First-principles data

At the SevenNet-0 (machine-learned potential) level, GaAlBAs3 (P3m1) (+1.6% biaxial strain in (0001), no Poisson relaxation) (remark: without LO-TO splitting) shows a highest optical phonon frequency at Γ of 528 1/cm. According to PBEsol, SiGe11 (P3m1) (remark: without LO-TO splitting) has a highest optical phonon frequency at Γ of 380 1/cm. According to r2SCAN, CdHgSSe (R3m) (-1.5% uniaxial strain parallel to [0001]) (remark: without LO-TO splitting) has a highest optical phonon frequency at Γ of 260 1/cm. At the rigid-ion Morse (force field) level, SnSiO4 (Cc) (remark: doubtful: it relaxed to a cell whose proportions differ from the given one's by over 8%; without LO-TO splitting) shows a highest optical phonon frequency at Γ of 997 1/cm. At the PBE+D3(BJ) level, SnGeS2Se2 (Pm) (+2.4% strain along [001], no Poisson relaxation) (remark: without LO-TO splitting) shows a highest optical phonon frequency at Γ of 320 1/cm. In the lab, CdO (rocksalt, Fm-3m) shows a highest zone-centre phonon of 262 cm⁻¹ (infrared measurements). According to PBE+D4, cadmium monoxide (P42/mnm) (remark: without LO-TO splitting) has a highest optical phonon frequency at Γ of 477 1/cm. According to SevenNet-0 (machine-learned potential), Hf3Mo3C2N4 (P-3m1) (remark: without LO-TO splitting) has a highest optical phonon frequency at Γ of 588 1/cm. At the PBE level, Cd2Hg2S3Se (P3m1) (ε_biax = -1% in the (10-10) plane) (remark: without LO-TO splitting) shows a highest optical phonon frequency at Γ of 274 1/cm. According to MACE-MPA-0 (machine-learned potential), TbInAs (P-6m2) (remark: without LO-TO splitting) has a highest optical phonon frequency at Γ of 178 1/cm. According to PET-OMAD-S (machine-learned potential), NbAl5 (P6322) (remark: without LO-TO splitting) has a highest optical phonon frequency at Γ of 360 1/cm. According to PET-OMAD-S (machine-learned potential), Ga2AlBAs4 (P3m1) (-4.5% strain along [1-100], no Poisson relaxation) (remark: without LO-TO splitting) has a highest optical phonon frequency at Γ of 611 1/cm. At the PBEsol level, tetragonal lithium indate (remark: without LO-TO splitting) shows a highest optical phonon frequency at Γ of 544 1/cm. According to PBE, Y2ScInN4 (C2/m) (ε_biax = +1% in the (100) plane) (remark: without LO-TO splitting) has a highest optical phonon frequency at Γ of 543 1/cm. According to PBEsol, SnZn3O4 (P3m1) (remark: without LO-TO splitting) has a highest optical phonon frequency at Γ of 537 1/cm. According to MACE-MPA-0 (machine-learned potential), AlSi2NbO8 (I-4m2) (remark: without LO-TO splitting) has a highest optical phonon frequency at Γ of 1010 1/cm. At the MEAM (force field) level, Fe3CoNi (R3m) (remark: without LO-TO splitting) shows a highest optical phonon frequency at Γ of 290 1/cm. In experiments on unstrained CoSi (P213), the highest zone-centre phonon is 420 cm⁻¹ (single crystal, infrared reflectivity). At the PBE level, cobalt monosilicide (Pm-3m) (in the RuSi lattice) (remark: without LO-TO splitting) shows a highest optical phonon frequency at Γ of 148 1/cm. Experiment gives unstrained K2TiF6 (trigonal, P-3m1) a highest zone-centre phonon of 614 cm⁻¹ (powder, Raman and INS). At the r2SCAN level, dipotassium hexafluorotitanate (P-3m1) (shear strain of +4.5% between the [11-20] and [1-100] directions) (remark: without LO-TO splitting) shows a highest optical phonon frequency at Γ of 606 1/cm. At the SevenNet-0 (machine-learned potential) level, γ′-Ni3Ga (remark: without LO-TO splitting) shows a highest optical phonon frequency at Γ of 247 1/cm. According to GFN1-xTB (tight binding), Ag5FI4 (I4/mmm) (remark: without LO-TO splitting) has a highest optical phonon frequency at Γ of 169 1/cm. At the r2SCAN level, Cd2HgS3 (I-4m2) (remark: without LO-TO splitting) shows a highest optical phonon frequency at Γ of 283 1/cm. When unstrained BaS (NaCl type, Fm-3m) is measured, the zone-centre TO phonon is 158 cm⁻¹. At the MACE-MPA-0 (machine-learned potential) level, BaS (Fm-3m) (on the lattice of PbS) (remark: without LO-TO splitting) shows a highest optical phonon frequency at Γ of 202 1/cm. At the PBEsol level, ZrSiC2 (P3m1) (remark: without LO-TO splitting) shows a highest optical phonon frequency at Γ of 844 1/cm. At the EAM (force field) level, Ti3Cu (Pm-3n) (remark: without LO-TO splitting) shows a highest optical phonon frequency at Γ of 439 1/cm. Experimentally, unstrained AlAs (zinc blende, F-43m) has a highest zone-centre phonon of 363 cm⁻¹ (Raman). According to PBEsol, wurtzite AlAs (P63mc) (on the lattice of GaAs) (remark: without LO-TO splitting) has a highest optical phonon frequency at Γ of 361 1/cm. According to PBEsol, MnB2 (P6/mmm) (remark: not the ground state; without LO-TO splitting) has a highest optical phonon frequency at Γ of 898 1/cm. At the MACE-MPA-0 (machine-learned potential) level, KRbAu2 (Fm-3m) (-2.4% biaxial strain in the (001) plane, other dimensions held) (remark: without LO-TO splitting) shows a highest optical phonon frequency at Γ of 104 1/cm. Experiment gives unstrained C (diamond, Fd-3m) a highest zone-centre phonon of 1332 cm⁻¹ (single crystal, Raman). At the LCBOP (force field) level, lonsdaleite (carbon) (ε_biax = +1% in the (0001) plane) (remark: without LO-TO splitting) shows a highest optical phonon frequency at Γ of 1292 1/cm. According to PBE, RuAsP (Pmn21) (-0.75% uniaxial strain along [001]) (remark: without LO-TO splitting) has a highest optical phonon frequency at Γ of 442 1/cm. At the r2SCAN level, epsilon-TiH2 (I4/mmm) (remark: without LO-TO splitting) shows a highest optical phonon frequency at Γ of 1409 1/cm. Measurements on NiSi (Pnma) find a highest zone-centre phonon of 398 cm⁻¹ (film, Raman scattering at room temperature). According to GFN1-xTB (tight binding), orthorhombic nickel monosilicide (Pnma) (ε_biax = +1% in the (001) plane) (remark: doubtful: it relaxed to a cell whose proportions differ from the given one's by over 8%; without LO-TO splitting) has a highest optical phonon frequency at Γ of 283 1/cm. According to PBEsol, ZrSc3N4 (Pm-3m) (remark: without LO-TO splitting) has a highest optical phonon frequency at Γ of 531 1/cm.